Simulation summary

According to r2SCAN, Cu1 Er2 Ge4 O12 (P-1, No. 2) (remark: without scattering by spins) has a lattice thermal conductivity along a at 300 K by the Boltzmann equation in r2SCAN of 4.08 W/(m K), a lattice thermal conductivity along b at 300 K by the Boltzmann equation in r2SCAN of 4.27 W/(m K), a lattice thermal conductivity along c at 300 K by the Boltzmann equation in r2SCAN of 3.89 W/(m K), a mean lattice thermal conductivity with one isotope of each element at 300 K by the Boltzmann equation in r2SCAN of 4.27 W/(m K) and a lattice thermal conductivity in its best direction at 300 K by the Boltzmann equation in r2SCAN of 4.85 W/(m K).

According to r2SCAN+U with the gap of HSE06, with independent particles, the calcium iron oxide Ca2Fe7O11 (C2/m, No. 12) has a film's extinction coefficient k at 365 nm of 0.49 and a film's refractive index n at 365 nm of 2.73.

According to r2SCAN, the yttrium hafnium nitride YHf2N3 (P-3m1, No. 164) has a contrast of the reflectance between polarisations at 633 nm of 2 points, a mean ε2 of the transitions between bands from 800 to 2500 nm of 10.5, a mean absorption of a small sphere in water from 700 to 1350 nm of 1.3 μm² per μm³ and a mean absorption of a small sphere in water from 400 to 700 nm of 59.1 μm² per μm³.

Experimentally, CuAlTe2 (I-42d) has a band gap of 2.18 eV (single crystal, 80 K, absorption edge from transmission and reflection). According to B3LYP, chalcopyrite copper aluminum ditelluride has a calculated band gap of 2.29 eV.

According to r2SCAN, Sc7Ni2S2 (Imm2) has a shear modulus of 46 GPa and a Young's modulus of 117 GPa.

At the AMSET without the carriers' screening of phonons (r2SCAN's bands fitted to HSE06's, with spin-orbit coupling) level, Cd5Te4S (I-4) (temperature: 600, bands: hse06, carriers: electrons, doping: 19) shows a Seebeck coefficient with 10¹⁹ electrons per cm³ at 600 K by AMSET of -135 μV/K, a peak power factor with electrons at 600 K by AMSET of 4.1 μW/(cm K²), a peak power factor with electrons at 600 K by AMSET along the best axis of 4.2 μW/(cm K²), a ratio of the best axis's peak power factor with electrons at 600 K by AMSET to the worst axis's at that doping of 1.0 and a peak figure of merit with electrons at 600 K for an assumed lattice of 0.21.

According to r2SCAN, the terbium iron germanide TbFe6Ge6 (Cmcm, No. 63) (remark: 4f moments left out) has a net moment of 0.00 μB/atom.

According to Boltzmann equation in PET-OMat, on a structure that the potential relaxed and DFT didn't, the yttrium platinum carbide Y6Pt2C (C2/m, No. 12) (temperature: 300) (remark: without scattering by electrons or spins; metallic, and in good metals electrons carry most of the heat; the lattice part leaves out scattering by electrons, so may be too high) has a mean lattice thermal conductivity at 300 K by the Boltzmann equation in a learned potential of 1.48 W/(m K), a lattice thermal conductivity in its best direction at 300 K by the Boltzmann equation in a learned potential of 1.80 W/(m K), a lattice thermal conductivity in its worst direction at 300 K by the Boltzmann equation in a learned potential of 1.24 W/(m K), a ratio of the best direction's lattice thermal conductivity to the worst's at 300 K by the Boltzmann equation in a learned potential of 1.44, a mean lattice thermal conductivity with one isotope of each element at 300 K by the Boltzmann equation in a learned potential of 1.48 W/(m K) and a lattice thermal conductivity along a at 300 K by the Boltzmann equation in a learned potential of 1.40 W/(m K).

At the r2SCAN+rVV10 level, the yttrium copper germanide Y2CuGe4 (Amm2, No. 38) shows a shear modulus of 55 GPa and a Young's modulus of 137 GPa.

According to r2SCAN+rVV10, Sc4Te4Se (C2/m) has a net moment of 0.00 μB/atom.

According to r2SCAN+U, the (1 1 -3) facet of Fe1 La1 O6 Sn1 Sr1 (Pc, No. 7) has a surface energy of 1.26 J/m2.

According to r2SCAN, CuAu-I GaAlAs2 has a shear modulus of 46 GPa and a Young's modulus of 115 GPa.

At the r2SCAN's bands fitted to HSE06's (with spin-orbit coupling) level, chalcopyrite zinc tin phosphide shows a band gap of the bands used, in HSE06 with spin-orbit coupling of 1.71 eV.

According to r2SCAN+U, BaMn2O(AsO4)2 (C2) has a volume of 14.6 Å³/atom.

According to r2SCAN+U, the strontium copper oxide Sr16Cu8O23 (P-1, No. 2) has a density of 5.43 g/cm³ and an energy above competing phases of 13 meV/atom.

According to r2SCAN, orthorhombic CaNbO3 has a coherence length without defects in r2SCAN of 3171 nm, a London penetration depth without defects in r2SCAN of 56 nm, a product of λ and the phonons' mean square energy in r2SCAN of 654 meV², a logarithmic mean energy of the phonons that couple in r2SCAN of 34.1 meV and a thermodynamic critical field at 0 K of 1 mT.